DFT results

compound, space group, case, method, remark, result, observed
defect chalcopyrite CdGa2Se4, I-4, "Al substituting for Cd, 1 in 5", MACE-MPA-0+D3(BJ) (machine-learned potential), -, ΔE_sub -0.61 eV, -
stishovite (SiO₂), P4₂/mnm, "(001) surface, 8.1 Å thick layer", DFT-PBEsol, -, average nearest-neighbor distance 1.697 Å; extent of the slab's atomic coordinates along the surface normal 6.973 Å; shortest interatomic distance 1.664 Å, -
BaMn₂P₂, -, "(101)-oriented film, with a thickness of about 7 Å", RPBE, -, DOS within ~0.2 eV of E_F 0.768 states/eV per atom; spin polarisation near the Fermi level -49.90 %; largest atomic spin magnetic moment 2.779 μ_B, -
In₅GaP₆ (10-10), P31m, 12.5 Å thick layer, HSE06@PBE, -, calculated band gap 1.80 eV, -
KBiS₂, -, "(11-20)-oriented film, thickness of about 10 Å, with substitution of the outermost K by Rb", HSE06@PBE, -, ionization energy 4.57 eV, -
oP10-FeB₄ (010), -, 5.3 Å thick layer, DFT-PBE, doubtful, WF 5.87 eV, -
Sb₂Te₃, R-3m, "freestanding sheet, 1L nanosheet", r2SCAN+rVV10, -, CBM depth below vacuum 4.10 eV, -
LiH₂OBr, Cmcm, -, DFT-PBEsol, -, unit-cell parameter a 8.024 Å; b lattice parameter 7.865 Å; c-axis length 7.786 Å, "a = 8.062, b = 7.994, c = 7.946 Å (diffraction, on the paper's own axes)"